Calculated properties

rock-salt RbI in Fm-3m, no. 225, at p = 1 GPa / DFT-PBE / volume per atom: 48.2 A^3/atom [lab value: RbI (Fm-3m) at ambient pressure: volume = 49.47 Å³/atom (diffraction)]
ZrTi<sub>5</sub>N<sub>6</sub> in C2/m, no. 12, under biaxial strain of -1% in the (001) plane / DFT-PBE / a-axis length: 15.68 Å / b lattice parameter: 3.021 Å / c-axis length: 5.311 Å / crystal density: 5.802 g cm⁻³ / mean nearest-neighbour (NN) spacing: 2.115 Å / shortest N nearest-neighbour distance: 2.094 Å
cubic BaSnO<sub>3</sub> / DFT-PBE / a-axis length: 4.189 Å / crystal density: 6.870 g cm⁻³ / mean nearest-neighbour (NN) spacing: 2.268 Å [lab value: a = 4.115 Å (cubic perovskite), density = 7.24 g/cm³ (cubic, 298 K)]
Pb<sub>3</sub>CdS<sub>2</sub>Te<sub>2</sub> in P4/mmm, no. 123 / SCAN (remark: doubtful: it includes the strain energy of another functional's geometry) / enthalpy of formation: -0.38 eV atom⁻¹
CdSnO<sub>2</sub> in P4mm, no. 99, at p = 2 GPa / DFT-HSE06 / calculated energy band gap: 0.98 eV
1T-SnSe<sub>2</sub>, uniaxial strain ∥ [11-20]: +1% / MACE-MPA-0+D3(BJ) (machine-learned potential) / volume per atom: 25.9 A^3/atom [lab value: unstrained SnSe2 (P-3m1): volume = 25.73 Å³/atom (diffraction)]
ZrTe2 in P-3m1 / TPSS / density of states within about 0.2 eV of the Fermi energy: 0.327 states/eV per atom / average v<sub>F</sub>: 5.454 10⁵ m/s
Sn<sub>3</sub>SSe<sub>2</sub> in P-3m1, no. 164, in the unit cell of Pb<sub>3</sub>SSe<sub>2</sub> / DFT-PBE (remark: doubtful) / C44: 33.05 GPa / ν<sub>H</sub>: 0.201 / v<sub>L</sub> (polycrystal): 3.709 km s⁻¹ / isotropic aggregate V<sub>S</sub>: 2.268 km s⁻¹ / Debye temperature (elastic): 241.8 K